[DFT (PBEsol)] hafnium titanium nitride Hf3Ti5N8 [P2/m, #10], +1% biaxial strain in the (001) plane: N(E) within ~0.4 eV of E_F = 0.389 states/eV per atom, strain-induced change in total energy = 3.076 meV atom⁻¹, average in-plane stress (tensile positive) = 4.997 GPa
[r2SCAN meta-GGA] magnesium aluminum nitride Mg3Al2N4 [C2/c, #15], +2.4% uniaxial strain along [100], other dimensions held (remark: doubtful): direction-averaged hole mass m_h (harmonic mean) = 0.827 mₑ
[PET-OMAD-S (machine-learned potential)] SnGeS4 [I-4, #82]: VRH shear modulus G = 9.97 GPa, isotropic Young's modulus in the Voigt–Reuss–Hill (VRH) scheme = 24.91 GPa, elastic stiffness constant C11 = 30.67 GPa, elastic stiffness constant C12 = 0.24 GPa, elastic stiffness constant C13 = 18.42 GPa, elastic stiffness constant C33 = 31.46 GPa
[DFT (PBE)] PtNi intermetallic [R-3m, #166]: D_calc = 15.53 g/cc, average nearest-neighbor distance = 2.641 Å, cell length a = 2.715 Å, cell length c = 12.75 Å, ⟨d⟩ from the Ni site to its 12 NNs = 2.678 Å
[rSCAN] hafnium zirconium niobium silicide Hf2ZrNbSi4 [Pmmm, #47], at 12 GPa: N(E) within ~0.2 eV of E_F = 0.435 states/eV per atom
[EAM (force field)] Fe2PtNi intermetallic [Cmmm, #65]: atomic volume = 11.8 Å³ per atom
[PBE+D3(BJ)] Cs2RbI3 [I4/mmm]: E_f = -1.79 eV per atom
[RPBE+D3] 10H-carborundum [P3m1, #156]: calculated lowest direct bandgap = 3.192 eV; vs experimental value: SiC (3C, F-43m): smallest direct gap 6.0 eV (298 K)
[LDA (VWN)] B2 ZrCu, +3% biaxial strain in the (111) plane, other dimensions held: N(E) within ~0.2 eV of E_F = 1.480 states/eV per atom, ⟨v_F⟩ = 2.737 10⁵ m/s, maximum site-projected spin moment = 0.000 μ_B
[PET-OMat-S (machine-learned potential)] Al2AsSb [P3m1, #156], -2% biaxial strain in the (0001) plane: minimum optical phonon frequency ω_min at the Γ point (imaginary modes negative) = 54.51 1/cm
[DFT (PBE)] TiCrCN [R3m, #160]: magnetization M = 0.42 μ_B/atom
[SevenNet-l3i5 (machine-learned potential)] cesium zinc sulfide Cs2ZnS2 [Ibam, #72], +4.5% biaxial strain in the (001) plane: atomic volume = 36.0 Å³ per atom
[r2SCAN meta-GGA] TaW3Ag intermetallic [Cm, #8]: minimum first-shell coordination distance d_min of Ag = 2.717 Å, d_max from Ag to its first coordination shell = 3.237 Å
[PET-OMAD-S (machine-learned potential)] MoSSe, free-standing 2D crystal, -1% biaxial strain in its plane: strain-induced change in total energy = 2.867 meV atom⁻¹, average in-plane stress σ_2D (+ tensile, − compressive) = -1.579 N/m
[DFT (PBEsol)] TiWCu2 intermetallic [P4/mmm, #123]: D_calc = 10.95 g/cc, average nearest-neighbor distance = 2.677 Å, cell length a = 2.684 Å, cell length c = 7.553 Å, ⟨d⟩ from the Cu site to its 13 NNs = 2.764 Å
[HSE06@PBE] CdS (cadmium monosulfide) [P3m1, #156]: calculated lowest direct bandgap = 1.924 eV; vs experimental value: CdS (P63mc): band gap 2.42 eV
[DFT (PBE)] Zr2HfC3 [I4/mmm]: D_calc = 8.523 g/cc, average nearest-neighbor distance = 2.334 Å, cell length a = 3.316 Å, cell length c = 14.07 Å, ⟨d⟩ from the Hf site to its 6 NNs = 2.340 Å
[PET-MAD-S 1.6 (machine-learned potential)] magnesium zinc oxide MgZn2O3 [Cmc2_1, #36], -1.5% biaxial strain in the (001) plane: strain-induced change in total energy = 3.644 meV atom⁻¹, average in-plane stress (tensile positive) = -3.349 GPa
[DFT (PBEsol)] copper indium aluminum oxide Cu2InAlO4 [P-3m1, #164]: compression modulus = 151 GPa
[DFT (PBE)] TaWN2 [P3m1], +3% biaxial strain in the (11-20) plane: ε_⊥ (normal to the (11-20) plane) = -3.937 %
[PBE0] CdI2-type hafnium(IV) sulfide, +2.25% shear strain between [1-100] and [0001]: calculated band-gap energy = 2.47 eV; vs experimental value: unstrained HfS2 (P-3m1): band gap 1.96 eV (indirect)
[DFT-LDA] CoNi intermetallic [Imma, #74]: N(E) within ~0.4 eV of E_F = 1.142 states/eV per atom, spin polarisation near the Fermi level = -72.79 %, maximum site-projected spin moment = 1.700 μ_B; vs experimental value: CoNi (Fm-3m): ordered moment 1.8 μB (for Co, neutron diffraction)
[DFT (PBE)] TiRu2Ag intermetallic [Fm-3m, #225]: N(E) within ~0.2 eV of E_F = 1.034 states/eV per atom, ⟨v_F⟩ = 3.094 10⁵ m/s
[DFT (PBEsol)] SrMg2Al intermetallic [P4/mmm, #123] (remark: doubtful): ⟨v_F⟩ = 5.044 10⁵ m/s